Computed values

When BiCl4Cu (space group C2/m, no. 12) is calculated with r2SCAN+D3(BJ)-ATM, the volume is 25.5 Å³ per atom. When HfNi2Si2 (space group I4/mmm) is calculated with DFT (PBE), the formation energy is -0.76 eV per atom. When Fe3Mn2Ni5 (space group P2/m, no. 10) (-3% biaxial strain parallel to (001)) is calculated with MEAM (force field) (remark: doubtful: it relaxed to a cell whose proportions differ from the given one's by over 8%), the volume is 11.2 Å³ per atom. When Ca2MnO6V (space group P4/mmm, no. 123) is calculated with DFT (PBEsol), the net magnetic moment is 0.28 μB per atom. When B20 cobalt monosilicide (space group P2_13, no. 198) is calculated with GFN1-xTB (tight binding), the bulk modulus is 195 GPa. Measurements on it find a bulk modulus of 207 GPa. We ran DFT-LDA on nickel selenide (NiSe) (space group F-43m, no. 216) (remark: doubtful: it includes the strain energy of another functional's geometry) and found that its energy relative to the P4/nmm structure is 50.63 meV/atom. We ran DFT-LDA on MoReS2Se2 (space group P3m1, no. 156) (remark: doubtful: it includes the strain energy of another functional's geometry) and found that its formation energy is -0.60 eV per atom. We ran TPSS on S2Se2TaW (space group P3m1, no. 156) (remark: doubtful: it includes the strain energy of another functional's geometry) and found that its formation energy is -0.77 eV per atom.